Computed values

DFT (PBEsol) gives trigonal strontium phosphide (space group P-3m1) a cell volume per atom of 29.6 Å³ per atom.
HSE06 hybrid DFT gives tetragonal PbSn<sub>4</sub>GeSi<sub>2</sub> (space group I-4) a cell volume per atom of 29.9 Å³ per atom.
PET-OMat-S (machine-learned potential) predicts that monoclinic SnZnNa<sub>2</sub>Se<sub>3</sub>S (space group Cm) has a cell volume per atom of 28.6 Å³ per atom.
DFT (PBEsol) predicts that MgCdHgZnSe4 (space group Pm) has a cell volume per atom of 26.2 Å³ per atom.
rVV10 predicts that Sc2TiS4 (space group Cmmm) has a cell volume per atom of 19.4 Å³ per atom.
r2SCAN meta-GGA gives orthorhombic RhCoIr<sub>2</sub>Ba<sub>2</sub>B<sub>4</sub> (space group C222) a cell volume per atom of 17.1 Å³ per atom.
r2SCAN meta-GGA predicts that orthorhombic GaInBAs<sub>3</sub> (space group Imm2) has a cell volume per atom of 21.2 Å³ per atom.
In experiments on unstrained ZnTe (F-43m), the volume is 28.22 Å³/atom (diffraction). r2SCAN meta-GGA gives hexagonal zinc telluride (space group P6<sub>4</sub>22) (uniaxial strain ∥ [1-100]: -1.6%) a cell volume per atom of 25.7 Å³ per atom.
PET-OMat-S (machine-learned potential) predicts that rhombohedral RbSbTe<sub>2</sub> (space group R-3m) has a cell volume per atom of 38.4 Å³ per atom.
EAM (force field) gives CuAl5 (space group C2/m) a cell volume per atom of 15.9 Å³ per atom.
PET-OMat-S (machine-learned potential) gives tetragonal AuIrHf<sub>4</sub> (space group P4/mmm) (uniaxial strain ∥ [001]: +3%) a cell volume per atom of 19.9 Å³ per atom.
HSE06 hybrid DFT gives orthorhombic GaW (space group Cmcm) a cell volume per atom of 15.2 Å³ per atom.
r2SCAN meta-GGA predicts that orthorhombic Al<sub>3</sub>CuNi<sub>2</sub> (space group Cmmm) has a cell volume per atom of 12.1 Å³ per atom.
PET-OMat-S (machine-learned potential) gives trigonal ordered Sc<sub>0.25</sub>Ga<sub>0.5</sub>Al<sub>0.25</sub>N (space group P3m1) (-4.5% equibiaxial strain in (0001)) a cell volume per atom of 11.4 Å³ per atom.
r2SCAN meta-GGA predicts that rhombohedral ordered PbS<sub>0.375</sub>Se<sub>0.5</sub>Te<sub>0.125</sub> (space group R3m) has a cell volume per atom of 29.0 Å³ per atom.
PET-OMat-S (machine-learned potential) predicts that Ir2PdGa3 (space group P4/mmm) has a cell volume per atom of 14.6 Å³ per atom.
HISS+SOC predicts that trigonal AlGa<sub>3</sub>N<sub>3</sub>As (space group P3m1) has a cell volume per atom of 13.3 Å³ per atom.
rSCAN predicts that monoclinic AlLaSeS (space group Pm) has a cell volume per atom of 23.8 Å³ per atom.
In the lab, AgBaP (P63/mmc) shows a volume of 25.76 Å³/atom (diffraction). r2SCAN meta-GGA predicts that tetragonal AgBaP (space group I4<sub>1</sub>md) has a cell volume per atom of 26.1 Å³ per atom.
When FeO (R-3m) is measured, the volume is 10.07 Å³/atom (8 K, diffraction). SevenNet-l3i5 (machine-learned potential) gives orthorhombic iron(II) oxide (space group Cmcm) (remark: doubtful: it relaxed to a cell whose proportions differ from the given one's by over 8%) a cell volume per atom of 12.4 Å³ per atom.
r2SCAN+SOC gives orthorhombic Mo<sub>5</sub>Ta (space group Cmmm) a cell volume per atom of 16.0 Å³ per atom.
Stillinger-Weber (force field) predicts that orthorhombic ordered Cd<sub>0.25</sub>Zn<sub>0.75</sub>Se<sub>0.75</sub>Te<sub>0.25</sub> (space group Pmm2) has a cell volume per atom of 25.4 Å³ per atom.
PET-OMAD-S (machine-learned potential) gives Cd2HgSe3 (space group P3m1) a cell volume per atom of 28.4 Å³ per atom.
Experimentally, unstrained SnS (Pnma) has a volume of 24.19 Å³/atom (diffraction). DFT (PBEsol) gives α-tin monosulfide (space group Pnma) (+2.4% equibiaxial strain in (010)) (remark: doubtful: it relaxed to a cell whose proportions differ from the given one's by over 8%) a cell volume per atom of 24.2 Å³ per atom.
AM05 gives cubic SnTiBa<sub>2</sub>O<sub>6</sub> (space group Fm-3m) a cell volume per atom of 13.5 Å³ per atom.
DFT-LDA predicts that trigonal Zn<sub>3</sub>Pb<sub>3</sub>SeTe<sub>5</sub> (space group P3m1) (under an applied pressure of 1.5 GPa) has a cell volume per atom of 31.1 Å³ per atom.
r2SCAN meta-GGA predicts that orthorhombic InRbSe (space group Cmcm) has a cell volume per atom of 33.8 Å³ per atom.
DFT (PBEsol) gives monoclinic ordered Hg<sub>0.75</sub>Zn<sub>0.25</sub>Se<sub>0.25</sub>Te<sub>0.75</sub> (space group Pm) a cell volume per atom of 31.3 Å³ per atom.
DFT (PBEsol) predicts that monoclinic GaTlK<sub>2</sub>Se<sub>6</sub> (space group Cm) has a cell volume per atom of 28.0 Å³ per atom.
DFT-LDA gives orthorhombic ZnSn<sub>3</sub>O<sub>4</sub> (space group Amm2) a cell volume per atom of 16.7 Å³ per atom.
MACE-MPA-0 (machine-learned potential) predicts that cubic GaAgSc<sub>2</sub> (space group Fm-3m) has a cell volume per atom of 19.7 Å³ per atom.
SevenNet-0 (machine-learned potential) predicts that Ru2NiAl3 (space group P4/mmm) has a cell volume per atom of 13.0 Å³ per atom.